DFT results

Formula  Symmetry  Case  Method  Remark  Result  expt.
TaNbO5  Pm  at 1.5 GPa  r²SCAN  -  average volume per atom 13.7 Å³/atom  -
InN  P63/mmc  -  LDA  -  energy relative to wurtzite 349.0 meV per atom  -
wurtzite HgS  -  started as wurtzite  PET-OMat-S (machine-learned potential)  -  c44 14.01 GPa; energy relative to the P63mc (form 1) phase -0.14 meV per atom; ν_H 0.356; longitudinal sound speed in the polycrystalline material 3.163 km s⁻¹; isotropic aggregate V_S 1.496 km s⁻¹; Debye temperature (elastic) 167.0 K  HgS (cinnabar, P3121): longitudinal speed of sound = 2.4 km/s, transverse speed of sound = 1.27 km/s; HgS (phase not stated): Debye temperature = 152 K (calorimetric, extrapolated to 0 K)
K2AgGaH6  Fm-3m  at 6 GPa  GGA-PBEsol  -  average volume per atom 10.6 Å³/atom  -
C54 TiGe2  -  +1.5% uniaxial strain along [010], other dimensions held  MACE-MPA-0 (machine-learned potential)  -  strain energy 2.961 meV per atom; σ (uniaxial, tension positive) 3.856 GPa  -
ordered Cd0.5Hg0.5S  R3m  -  HSE06@PBE  -  computed VBM–CBM gap 0.98 eV  -
ordered In0.25Ga0.75Sb  Amm2  -  r²SCAN  -  Voigt–Reuss–Hill shear modulus 29.55 GPa; Hill-averaged Young's modulus 73.92 GPa; ν_H 0.251; empirical-model Hv 4.462 GPa; longitudinal sound speed in the polycrystalline material 4.007 km s⁻¹; isotropic aggregate V_S 2.311 km s⁻¹  -
Nb2WCN2  Imm2  -  SevenNet-l3i5 (machine-learned potential)  -  ΔE_f -0.58 eV/atom  -
Al3Sb2P  I-4m2  -  GGA-PBE  -  average volume per atom 26.8 Å³/atom  -
GaSc4Al2N7  I4mm  +0.75% biaxial strain in the (110) plane  PET-MAD-S 1.6+D3(BJ) (machine-learned potential)  -  strain energy 1.615 meV per atom; half-trace of the in-plane stress tensor (compression negative) 3.361 GPa  -
zinc-blende GaN  F-43m  -  r²SCAN  -  average volume per atom 11.4 Å³/atom  GaN (P63mc): volume = 11.52 Å³/atom (diffraction)
InBSb2  P-4m2  +3% uniaxial strain along [001], other dimensions held  r²SCAN  -  strain energy 7.993 meV per atom; σ (uniaxial, tension positive) 3.246 GPa  -
MgVPCl  P4/mmm  -  GGA-PBEsol  -  largest local spin magnetic moment μ_spin 2.508 μB  -
Ga4Al2P5As  Pmm2  -1.5% uniaxial strain along [010]  r²SCAN  -  hole effective mass (harmonic mean over directions) 0.260 mₑ  -
SnGe3O8  P2  +2% uniaxial strain along [001]  GGA-PBEsol  -  average volume per atom 10.0 Å³/atom  -
tetragonal PbTiO3  -  -  GGA-PBE  -  average volume per atom 14.0 Å³/atom  volume = 12.68 Å³/atom (298 K, diffraction)
LiAgCl2  R-3m  -1% uniaxial strain along [0001]  GGA-PBE  -  hole effective mass (harmonic mean over directions) 1.076 mₑ; strain energy 0.290 meV per atom; σ (uniaxial, tension positive) -0.338 GPa  -
cubic ZrC  -  -  WC  -  DOS at E_F 0.155 states/eV per atom; mean carrier speed at the Fermi energy 5.347 10⁵ m/s  -
InB2N3  C2/m  -  PET-OMat-S (machine-learned potential)  doubtful: it relaxed to a cell whose proportions differ from the given one's by over 8%  ΔE_f -0.39 eV/atom  -
AgTaO3  Pm-3m  +1.5% biaxial strain in the (001) plane  HSEsol  -  computed VBM–CBM gap 3.24 eV  -
NbMoRu2  P4/mmm  +1.5% biaxial strain in the (100) plane, other dimensions held  GGA-PBE  -  density of states within about 0.2 eV of the Fermi energy 1.141 states/eV per atom  -
FeTe2  P63/mmc  -  LDA  -  ΔE_f 0.02 eV/atom  FeTe2 (ε, Pnnm): formation enthalpy = -17.3 kcal/mol (298 K)
ScNbFe4  P-6m2  at 2.5 GPa  PET-OMat-S (machine-learned potential)  -  average volume per atom 13.2 Å³/atom  -
EuIn2Al2  Imm2  -  LAK  -  average volume per atom 25.4 Å³/atom  -